Simulation summary

| Formula | Symmetry | System | Functional | Remark | V/N [Å^3/atom] | expt. |
|---|---|---|---|---|---|---|
| MgCd2CuS4 | P3m1, #156 | - | DFT-r2SCAN | - | 22.6 | - |
| Hf3Ta2S6Se4 | P3m1, #156 | +2.4% biaxial strain in the (0001) plane | PBE+D3(BJ) | - | 22.1 | - |
| cubic BaTiO3 | - | +1% uniaxial strain along [110] | vdW-DF-C09 | - | 12.7 | unstrained BaTiO3 (Pm-3m): volume = 12.87 Å³/atom (diffraction) |
| Ga2CS | P3m1, #156 | +2.4% biaxial strain in the (10-10) plane | DFT-PBEsol | doubtful | 16.9 | - |
| SnSi4C5 | R3m, #160 | - | SevenNet-l3i5+D3(BJ) (machine-learned potential) | - | 11.4 | - |
| linnaeite (Co3S4) | - | +1% biaxial strain in the (001) plane | MACE-MPA-0 (machine-learned potential) | - | 14.5 | unstrained Co3S4 (Fd-3m): volume = 14.84 Å³/atom (diffraction) |
| 3R-MoTe2 | R3m | - | rVV10 | - | 26.8 | MoTe2 (P63/mmc): volume = 24.96 Å³/atom (diffraction) |
| HgPb3STe3 | Pmm2, #25 | - | DFT-PBEsol | - | 31.2 | - |
| Cr | Im-3m | - | DFT (LDA) | - | 10.8 | volume = 11.99 Å³/atom (diffraction) |
| cubic perovskite LaMnO3 | - | at 12 GPa | DFT-PBE | - | 11.1 | LaMnO3 (Pnma) at ambient pressure: volume = 12.24 Å³/atom (298 K, diffraction) |
| LiNbO3 | R-3c | at 12 GPa | MACE-MPA-0 (machine-learned potential) | - | 10.4 | LiNbO3 (R-3c) at ambient pressure: volume = 10.29 Å³/atom (diffraction) |
| Ga4SbP3 | P-43m, #215 | - | DFT-PBEsol | - | 22.0 | - |
| Ni4AgAuSn2 | P4/mmm, #123 | -1.5% biaxial strain in the (001) plane | DFT-PBE | - | 14.8 | - |
| orthorhombic-I HfO2 | Pbca | - | MACE-MPA-0 (machine-learned potential) | - | 11.7 | volume = 11.04 Å³/atom (diffraction) |
| GaB3N3P | Pmm2, #25 | - | r²SCAN+D3(BJ) | - | 11.7 | - |
| Nb2O5 | Pmm2, #25 | +4.5% biaxial strain in the (001) plane | DFT-PBE | - | 13.5 | unstrained Nb2O5 (C2/c): volume = 11.91 Å³/atom (diffraction) |